Computed values

Within optB88-vdW, tetragonal Li2GeMoN4 [I-4] ((001) biaxial strain, ε = +1%) is found to have a calculated band gap of 1.67 eV.
Within HSE12, hexagonal Mg2CaBN3 [P63/mmc] is found to have a calculated band gap of 1.19 eV.
tetragonal Sr2MnSnO6 [I4/m] was studied in PBEsol+DMFT, where its calculated band gap equals 1.99 eV.
Within revM06, rhombohedral TeSe2 [R-3m] ((0001) biaxial strain, ε = +1%) (remark: doubtful) is found to have a calculated band gap of 1.32 eV.
Within hybrid DFT (HSE06), alpha-Ti [P63/mmc] (+4.5% shear strain between [11-20] and [1-100]) is found to have a calculated band gap of 0.00 eV. Measurements on unstrained Ti (P63/mmc) find a band gap of 0 eV (a metal, no gap).
cubic V2CrFe [Fm-3m] was studied in WC, where its calculated band gap equals 0.00 eV.
Within evGW0@PBEsol, cubic MgZn3S4 [P-43m] is found to have a calculated band gap of 3.73 eV. As measured, Zn0.75Mg0.25S (alloy, P63mc) has a band gap of 3.95 eV (film, 300 K, optical transmission).
Within hybrid DFT (HSE06), monoclinic In2Ga2NSb3 [Cm] (under 3 GPa pressure) is found to have a calculated band gap of 0.00 eV.
tetragonal MgWRh2 [P4/mmm] ((100) biaxial strain, ε = +1.5%) was studied in hybrid DFT (HSE06), where its calculated band gap equals 0.00 eV.
Within v2-sregTM, monoclinic LiVF6 [C2/m] (+2.4% uniaxial deformation along [001], cell otherwise fixed) is found to have a calculated band gap of 3.22 eV.
Within hybrid DFT (HSE06), monoclinic InAlB2P4 [Pm] is found to have a calculated band gap of 0.80 eV.
orthorhombic BaLaAuS3 [Cmcm] was studied in DFT (r2SCAN), where its calculated band gap equals 2.09 eV.
tetragonal Ga5PSb4 [I-4] was studied in B3PW91, where its calculated band gap equals 1.27 eV.
trigonal HfSeS [P3m1] (superlattice period 1 + 1) was studied in HSE06+D3(BJ), where its calculated band gap equals 1.42 eV.
Within HISS, tetragonal YScIn [P4/nmm] is found to have a calculated band gap of 0.00 eV.
orthorhombic RbKAu2Se2 [Amm2] was studied in hybrid DFT (HSE06), where its calculated band gap equals 2.69 eV.
Within hybrid DFT (HSE06), monoclinic Sn4SeTe7 [Cm] is found to have a calculated band gap of 0.00 eV.
Within HSE12s, tetragonal MgZn2O3 [I-4m2] ((110) biaxial strain, ε = -2.25%) is found to have a calculated band gap of 3.57 eV. When MgZn2O3 (alloy, P63mc) is measured, the band gap is 3.99 eV (film, optical transmission).
Within hybrid DFT (HSE06), corundum-type V2O3 ((10-10) biaxial strain, ε = -1.2%) (remark: doubtful) is found to have a calculated band gap of 1.10 eV. When unstrained V2O3 (C2/c) is measured, the band gap is 0.6 eV (at an unstated temperature).
anti-Ruddlesden-Popper Ca4P2O was studied in DD-RSH-CAM, where its calculated band gap equals 2.25 eV.
Within AM05, orthorhombic Cs2Pd2PtSe4 [Fmmm] ((010) biaxial strain, ε = +1.5%) is found to have a calculated band gap of 1.02 eV.
Within hybrid DFT (HSE06), rutile RuO2 (+1.5% [100] uniaxial strain) is found to have a calculated band gap of 0.00 eV. As measured, unstrained RuO2 (P42/mnm) has a band gap of 0 eV (a metal, no gap).
hexagonal V2Ru3Ir3 [P-6m2] was studied in hybrid DFT (HSE06), where its calculated band gap equals 0.00 eV.
Within DFT (r2SCAN), orthorhombic Hf3PbO8 [Immm] ((001) biaxial strain, ε = -2%) is found to have a calculated band gap of 2.31 eV.
orthorhombic ZnCdAt4 [P2221] (+3.6% shear, axes [010] and [001]) was studied in DFT (PBEsol), where its calculated band gap equals 1.45 eV.
Within hybrid DFT (HSE06), orthorhombic PdSb2 [Pnnm] (-1.2% [010] uniaxial strain) is found to have a calculated band gap of 0.00 eV. When unstrained PdSb2 (Pa-3) is measured, the band gap is 0 eV (a metal, no gap).
Within DFT (LDA), cubic ZnLaYAl [F-43m] is found to have a calculated band gap of 0.00 eV.
Ga4Al2N5Sb [P3m1] was studied in DFT (PBEsol), where its calculated band gap equals 0.00 eV.
Within HSEsol, monoclinic CdSnSiO5 [C2/c] (-1.6% [001] uniaxial strain) is found to have a calculated band gap of 4.12 eV.
Within DFT (LDA), Ag2CuIn [P4/mmm] is found to have a calculated band gap of 0.00 eV.
Within DD-r2SCANH+SOC, orthorhombic Cs2SiP2 [Ibam] (fixed Cs2GeP2 cell) is found to have a calculated band gap of 2.61 eV.
Within MS2, HfSiC2 [P63mc] (at 2.5 GPa) is found to have a calculated band gap of 1.20 eV.